tetragonal InTe | LAK | ΔEf -0.43 eV/atom [measured: formation enthalpy -17.2 kcal/mol (298 K)]
TiBiFe2O6 [R3], -1.5% uniaxial strain along [11-20] | PBE (remark: doubtful: the cells may differ in a second way, such as a distortion that only some of them made, so their differences needn't come from the stated change) | net spin moment 0.04 μB/atom
Zn2SeTe [R3m], +1.5% biaxial strain in the (0001) plane | Stillinger-Weber (force field) | lowest ω_opt(Γ) (< 0 if imaginary) 75.93 cm⁻¹
B1 ZrN, (001) biaxial strain, ε = +1.5% | PBE | calculated density 7.033 g/cm^3 | mean distance to the closest neighbouring atom 2.283 Å | shortest Zr–neighbor distance in the first coordination shell 2.283 Å | distance from zirconium to the furthest atom in its first coordination sphere 2.333 Å | lattice strain perpendicular to the (001) planes -0.647 % [measured: unstrained ZrN (cubic, Fm-3m): density 7.09 g/cm³ (298 K)]
InAl4P3As2 [#160], (0001) biaxial strain, ε = +0.8% | PBE | harmonic mean of the directional hole effective masses 0.291 m_e | total energy per atom referenced to zero strain 1.406 meV atom⁻¹ | mean biaxial stress (tension positive) 1.230 GPa
perovskite-type RbNbO3 [#38] | HSE06@PBE | theoretical Eg 4.02 eV
In2PCl [#166] | PBEsol | ΔEf -0.33 eV/atom
Bi3As5 [R3m] | MACE-MPA-0 (machine-learned potential) (remark: doubtful: it relaxed to a cell whose proportions differ from the given one's by over 8%) | c44 14.16 GPa | ν (Hill average) 0.349 | polycrystalline longitudinal sound velocity 2.804 km/s | aggregate shear-wave velocity VS 1.349 km/s | elastic-constant Debye temperature TD 148.5 K
Pt3Ni3GeSi2 [#6] | PBEsol | volume per atom 13.0 Å3/atom
SrSnTi2O6 [#123] | PBEsol | c33 333.3 GPa | c44 100.4 GPa | ν (Hill average) 0.267 | polycrystalline longitudinal sound velocity 7.654 km/s | aggregate shear-wave velocity VS 4.318 km/s | elastic-constant Debye temperature TD 627.7 K
Al3NP2 [#156], (0001) biaxial strain, ε = +3% | LDA | total energy per atom referenced to zero strain 18.29 meV atom⁻¹ | mean biaxial stress (tension positive) 5.696 GPa
SnGeSi2O8 [#65] | MACE-MPA-0 (machine-learned potential) | lowest ω_opt(Γ) (< 0 if imaginary) 149.0 cm⁻¹
TaRuCo2 [#123], applied [001]–[110] shear of +1.5% | PBE | mean distance to the closest neighbouring atom 2.623 Å | shortest Co–neighbor distance in the first coordination shell 2.623 Å | distance from cobalt to the furthest atom in its first coordination sphere 2.651 Å
Sn3As4 [#220] | PBE | volume per atom 28.6 Å3/atom
SnSSe [C2/m] | PBE+D3(BJ) | ΔEf -0.45 eV/atom
AgBaLaTeO6 [F-43m] | r²SCAN+D4 | lowest ω_opt(Γ) (< 0 if imaginary) -238.3 cm⁻¹
lonsdaleite Ge | PBE | volume per atom 24.0 Å3/atom [measured: Ge (Fd-3m): volume 22.63 Å³/atom (diffraction)]
MgHgTe2 [P3m1] | MACE-MPA-0 (machine-learned potential) (remark: without LO-TO splitting) | top zone-centre optical mode 224 cm⁻¹
NbMoN2 [#164], +1% [0001] uniaxial strain | MACE-MPA-0 (machine-learned potential) | total energy per atom referenced to zero strain 2.448 meV atom⁻¹ | uniaxial normal stress (compression negative) 7.546 GPa
W2MoSi6 [#12] | PET-OMat-S (machine-learned potential) | volume per atom 13.6 Å3/atom
Al5Sb4Bi [I-4m2] | PBE | harmonic mean of the directional hole effective masses 0.128 m_e
WTe2, freestanding sheet, +3% in-plane biaxial strain | PBEsol | lowest ω_opt(Γ) (< 0 if imaginary) 120.2 cm⁻¹
Pd5Ge2Si3 [C2/m], at 4 GPa | r²SCAN+SOC (remark: doubtful: the average over energy may be far from the value at the Fermi level itself, and can even change the other way) | mean density of states in a window of roughly ±0.2 eV centred on EF 0.302 states/eV per atom
C54 TiGe2, +0.75% [010] uniaxial strain | PBEsol | mean density of states in a window of roughly ±0.2 eV centred on EF 0.360 states/eV per atom | total energy per atom referenced to zero strain 0.632 meV atom⁻¹ | uniaxial normal stress (compression negative) 1.894 GPa
Mo3ReS7Te [#8] | PBE+D3(BJ) | volume per atom 17.9 Å3/atom
Sb [#229] | TPSS | volume per atom 26.6 Å3/atom [measured: Sb (R-3m): volume 29.96 Å³/atom (4 K, diffraction)]
MgZnF4 [#141] | SevenNet-0 (machine-learned potential) | ΔEf -2.75 eV/atom
D022 TaAl3 [I4/mmm] | revTPSS | theoretical Eg 0.00 eV [measured: band gap 0 eV (metallic, no gap)]
ZrO2 [#137], at 1.5 gigapascals | PBEsol | lattice parameter a 3.579 Å | unit-cell parameter c 5.156 Å | calculated density 6.194 g/cm^3 | mean distance to the closest neighbouring atom 2.076 Å | shortest Zr–neighbor distance in the first coordination shell 2.076 Å | distance from zirconium to the furthest atom in its first coordination sphere 2.076 Å [measured: ZrO2 (tetragonal, P42/nmc) at ambient pressure: a = 5.11 Å (face-centred fluorite-type cell), density 5.86 g/cm³]
In2AlN2As [#6] | PBEsol | calculated density 5.880 g/cm^3 | mean distance to the closest neighbouring atom 2.130 Å | lattice parameter a 6.357 Å | b-axis lattice constant 3.543 Å | unit-cell parameter c 9.031 Å | conventional unit cell angle β 93.37 deg
SnSi4Ge5 [#119], (001) biaxial strain, ε = -1.2% | PET-OMat-S (machine-learned potential) | lowest ω_opt(Γ) (< 0 if imaginary) 52.71 cm⁻¹
TaAg [Cmmm] | PET-OMat-S (machine-learned potential) | ΔEf 0.34 eV/atom